orthorhombic IrMoRhW [Pmmm] | r²SCAN | a-axis lattice constant 3.877 Å | b-axis length 3.888 Å | lattice constant c 3.896 Å | calculated density 16.25 g/cm3 | ⟨d_NN⟩ 2.746 Å
TiIrSi [Pnma], at 10 GPa | r²SCAN | a-axis lattice constant 6.159 Å | b-axis length 3.803 Å | lattice constant c 7.135 Å | calculated density 10.66 g/cm3 | ⟨d_NN⟩ 2.448 Å | shortest center-to-vertex distance in the Si coordination polyhedron 2.348 Å
monoclinic CrMg2N4Ta [P2/m], under uniaxial strain of -0.75% in the [100] direction | HSE06 | a-axis lattice constant 5.159 Å | b-axis length 3.051 Å | lattice constant c 5.311 Å | calculated density 7.077 g/cm3 | ⟨d_NN⟩ 2.103 Å | shortest center-to-vertex distance in the Mg coordination polyhedron 2.169 Å
monoclinic As2BiLa4Sb [P2/m], under uniaxial strain of -2.4% in the [100] direction | r²SCAN | a-axis lattice constant 7.628 Å | b-axis length 4.539 Å | lattice constant c 7.937 Å | calculated density 6.633 g/cm3 | ⟨d_NN⟩ 3.135 Å | shortest center-to-vertex distance in the As coordination polyhedron 3.088 Å
monoclinic ordered KZr0.5Ti0.5O3 [Cm], under uniaxial strain of +0.8% in the [100] direction | HSE06 | a-axis lattice constant 10.73 Å | b-axis length 4.071 Å | lattice constant c 7.061 Å | calculated density 3.874 g/cm3 | ⟨d_NN⟩ 1.963 Å | shortest center-to-vertex distance in the O coordination polyhedron 1.438 Å
TiPtNi2Si4 [Pm], -3% uniaxial strain along [001] | r²SCAN | a-axis lattice constant 5.458 Å | b-axis length 3.468 Å | lattice constant c 5.767 Å | calculated density 7.192 g/cm3 | ⟨d_NN⟩ 2.336 Å | shortest center-to-vertex distance in the Si coordination polyhedron 2.260 Å
tetragonal Ni2Si2Zr [I4/mmm], (001)-plane biaxial strain: -1% | r²SCAN | a-axis lattice constant 3.713 Å | lattice constant c 9.739 Å | calculated density 6.549 g/cm3 | ⟨d_NN⟩ 2.374 Å | shortest center-to-vertex distance in the Zr coordination polyhedron 2.872 Å | maximum first-shell Zr–neighbour separation r_max 3.062 Å; vs observed: unstrained Ni2Si2Zr (I4/mmm): a = 3.75, c = 9.68 Å (diffraction)
rhombohedral SeTe2Zr3 [R32] | PBEsol | a-axis lattice constant 6.367 Å | lattice constant c 11.32 Å | calculated density 7.616 g/cm3 | ⟨d_NN⟩ 2.822 Å
hexagonal Ga2La [P6/mmm], (11-20)-plane biaxial strain: -1.2% | PBEsol | a-axis lattice constant 4.264 Å | lattice constant c 4.315 Å | calculated density 6.743 g/cm3 | ⟨d_NN⟩ 2.727 Å | shortest center-to-vertex distance in the Ga coordination polyhedron 2.460 Å | maximum first-shell Ga–neighbour separation r_max 2.479 Å; vs observed: unstrained Ga2La (P6/mmm): a = 4.309, c = 4.425 Å (293 K, diffraction)
tetragonal Ba2O6ScTa [P4/mmm], under uniaxial strain of -1.5% in the [001] direction | PBEsol | a-axis lattice constant 4.097 Å | lattice constant c 8.154 Å | calculated density 7.237 g/cm3 | ⟨d_NN⟩ 2.158 Å | shortest center-to-vertex distance in the O coordination polyhedron 1.934 Å | maximum first-shell O–neighbour separation r_max 2.143 Å
Nb2MoSe6 [C2/m] | r2SCAN+D3(BJ) | a-axis lattice constant 16.33 Å | b-axis length 3.441 Å | lattice constant c 7.490 Å | calculated density 6.386 g/cm3 | ⟨d_NN⟩ 2.534 Å | lattice angle β of the conventional cell 110.9 °
rhombohedral CdHg2S2Se [R3m], (0001)-plane biaxial strain: -0.75% | r²SCAN | a-axis lattice constant 4.217 Å | lattice constant c 31.39 Å | calculated density 6.767 g/cm3 | ⟨d_NN⟩ 2.572 Å | shortest center-to-vertex distance in the S coordination polyhedron 2.547 Å | maximum first-shell S–neighbour separation r_max 2.578 Å